Task: estimate the PBE result for TbHfF7 [P21/m] (remark: 4f moments left out).
Answer: net magnetization 0.00 μ_B/atom

Q: What does r2SCAN+U give for Pb2Mn7O9 [Imm2] (remark: the magnetic order is undecided)?
A: The max. atomic moment is 4.00 Bohr magnetons, the saturation magnetization is 0.21 T and the energy advantage of parallel spin alignment over the best alternative arrangement is -160 meV per magnetic atom.

Task: estimate the an independent-particle absorption spectrum (r2SCAN+rVV10, shifted to HSE06's gap) result for arsenic(III) oxide [Fdd2] (gap: HSE06, wavelength: 589, thickness: 500).
Answer: theoretical optical absorption edge minus bandgap 0.01 eV, difference in optical absorption threshold between polarizations 0.51 eV, α(589 nm) 0.00 per μm, photovoltaic efficiency limit for an absorber thickness of 500 nm 0.0 %, refractive index at a wavelength of 589 nm 1.93 and birefringence (λ = 589 nm) 0.140
Experiment gives As2O3 (claudetite) a refractive index of 1.92 (at 589 nm, anisotropic crystal). Experiment gives As2O3 (claudetite, P21/c) a size of the birefringence of 0.14 (greatest minus least index).

Q: What does r2SCAN give for KMoCl₄ [R3]?
A: The theoretical E_g is 1.86 eV.

Task: estimate the r2SCAN+U result for Ag₅CrCl₈ [Cmmm].
Answer: crystallographic density D_x 4.40 g/cm^3 and energy relative to competing phases 14 meV per atom

Task: estimate the r2SCAN+rVV10 result for BaFeCu₅As₂ [P4/mmm].
Answer: net magnetization 0.00 μ_B/atom

Q: What does r2SCAN give for Cs₂InAlH₆ [Cmcm]?
A: The heat of formation is -0.26 eV/atom.

Task: estimate the PBE result for TiV₂Si₄Sb₂ [Cmcm].
Answer: net magnetization 0.00 μ_B/atom

Task: estimate the HSE06 result for bismuth tetroxide [P2/c].
Answer: theoretical E_g (direct) 1.69 eV
Experiment gives BiO2 (C2/c) an optical gap of 2.0 eV (at an unstated temperature).

Q: What does r2SCAN+rVV10 give for nadorite (PbSbO₂Cl)?
A: The shear modulus is 29 GPa and the Young's modulus (Y) is 75 GPa.

Q: What does r2SCAN give for Ni3Pt2Sn4 [P3m1]?
A: The crystallographic density D_x is 11.02 g/cm^3, the energy relative to competing phases is 39 meV per atom, the cohesive energy is 4.61 eV/atom and the Fermi-level density of states is 0.43 per eV per atom.

Q: What does r2SCAN+rVV10 give for mazorite (barium orthophosphate)?
A: The theoretical E_g is 5.96 eV.

Task: estimate the r2SCAN result for GdPd₇Be [F4̄3m].
Answer: mean atomic volume 15.5 Å³/atom

Task: estimate the r2SCAN+U result for MnTcO3 [R32].
Answer: max. atomic moment 4.09 Bohr magnetons, saturation magnetization 0.00 T and energy advantage of parallel spin alignment over the best alternative arrangement -221 meV per magnetic atom

Q: What does r2SCANh give for LiCaBi [Pnma]?
A: The theoretical E_g (direct) is 1.33 eV and the crystallographic density D_x is 5.46 g/cm^3.

Task: estimate the r2SCAN result for Pt₂ZnP [P2₁] (spin polarisation off).
Answer: crystallographic density D_x 13.08 g/cm^3, cohesive energy 4.53 eV/atom and Fermi-level density of states 0.28 per eV per atom